Simulation summary

## CrMgO4 in Cmcm, #63, -2% axial strain in the [001] direction
PET-OMAD-S (machine-learned potential) results
mean atomic volume: 12.0 Å3/atom
measured: unstrained CrMgO4 (Cmcm): volume 11.78 Å³/atom (diffraction)

## ordered Ba0.5Sr0.5Zr0.5Ti0.5O3 in P4_2/m, #84
MACE-MPA-0 (machine-learned potential) results
mean atomic volume: 13.8 Å3/atom

## SnEuO2S in P4/mmm, #123
MACE-MPA-0 (machine-learned potential) results
mean atomic volume: 17.2 Å3/atom

## fluorite-type Al2Au
PBEsol results
mean atomic volume: 18.0 Å3/atom
measured: volume 18.00 Å³/atom (diffraction)

## Sc2MnFeO6 in Fm-3m
PBE results
mean atomic volume: 10.3 Å3/atom

## PbH2GeO4 in I-42d, #122, under 6 GPa
optB88-vdW results
mean atomic volume: 11.4 Å3/atom

## Al5Ag3 in Amm2, #38, +2.25% axial strain in the [001] direction
PBEsol results
mean atomic volume: 16.3 Å3/atom

## HfWO4 in I-4m2, #119, under 5 GPa
PET-MAD-S 1.6 (machine-learned potential) results
mean atomic volume: 12.3 Å3/atom

## Sn2SbVO6 in Pmm2
PET-OMat-S (machine-learned potential) results
mean atomic volume: 15.3 Å3/atom

## smithsonite (ZnCO3), biaxially strained by -0.8% in the (0001) plane
MACE-MPA-0 (machine-learned potential) results
mean atomic volume: 9.8 Å3/atom
measured: unstrained ZnCO3 (R-3c): volume 9.39 Å³/atom (diffraction)

## ordered Ba0.5Ca0.5MgZn in Amm2, #38, biaxially strained by +2% in the (100) plane
MACE-MPA-0 (machine-learned potential) results
mean atomic volume: 27.0 Å3/atom

## Pb2Lu2O7 in C2/m, #12
PBEsol results
mean atomic volume: 16.5 Å3/atom

## Co16VLa2 in R3m, #160
PBE results
mean atomic volume: 13.2 Å3/atom

## ScInCu2O4 in P-31m, #162
PBEsol results
mean atomic volume: 13.3 Å3/atom

## GeC7 in P-43m, #215
PBE+D3(BJ) results
mean atomic volume: 7.1 Å3/atom

## high quartz (SiO2), biaxially strained by +3% in the (11-20) plane
non-SCC DFTB (tight binding) results
mean atomic volume: 13.4 Å3/atom
measured: unstrained SiO2 (P6222): volume 13.23 Å³/atom (diffraction)

## BaAl2HfO6 in R32
PBEsol+U results
mean atomic volume: 10.7 Å3/atom

## fcc Cu
PBE results
mean atomic volume: 12.1 Å3/atom
measured: volume 11.81 Å³/atom (diffraction)

## MnNi2Li2O6 in C2, #5
PBE+U results
mean atomic volume: 9.6 Å3/atom

## PbSn2Te3 in P-3m1, #164
PBE results
mean atomic volume: 33.5 Å3/atom

## HgK2O2 in I4/mmm, #139, +1% axial strain in the [110] direction
PET-OMat-S (machine-learned potential) results
mean atomic volume: 22.8 Å3/atom
measured: unstrained HgK2O2 (I4/mmm): volume 21.47 Å³/atom (diffraction)

## Hg2SrSi2 in Imm2, #44, biaxially strained by +1.2% in the (001) plane
SevenNet-l3i5 (machine-learned potential) results
mean atomic volume: 23.6 Å3/atom

## NiZnSe2 in R-3m, -2.4% biaxial strain in the (0001) plane
PBE results
mean atomic volume: 17.0 Å3/atom

## Bi2TiFeO6 in Amm2
PBE results
mean atomic volume: 15.7 Å3/atom

## LuCs3Br6 in Fm-3m, #225
PET-OMAD-S (machine-learned potential) results
mean atomic volume: 43.6 Å3/atom

## Sr3HfTi2O9 in P4/mmm, +1.2% uniaxial strain along [001]
SevenNet-0 (machine-learned potential) results
mean atomic volume: 13.0 Å3/atom

## SnGeSi2O8 in P3, at 8 GPa
PBE results
mean atomic volume: 16.1 Å3/atom

## In3GaP2As2 in Cm, -1.6% biaxial strain in the (010) plane
MACE-MPA-0 (machine-learned potential) results
mean atomic volume: 26.1 Å3/atom

## FeMoB in Fmmm, #69, biaxially strained by +2% in the (001) plane
PBE results
mean atomic volume: 11.1 Å3/atom

## SnNbSr2O6 in P4/mmm, #123, under 2.5 GPa
PBEsol results
mean atomic volume: 13.1 Å3/atom

## MoZr3C4 in C2/m, #12, +1.5% axial strain in the [001] direction
PBEsol results
mean atomic volume: 12.1 Å3/atom

## Cu5Ni2 in R-3m, #166, biaxially strained by -1.2% in the (0001) plane
LDA results
mean atomic volume: 10.5 Å3/atom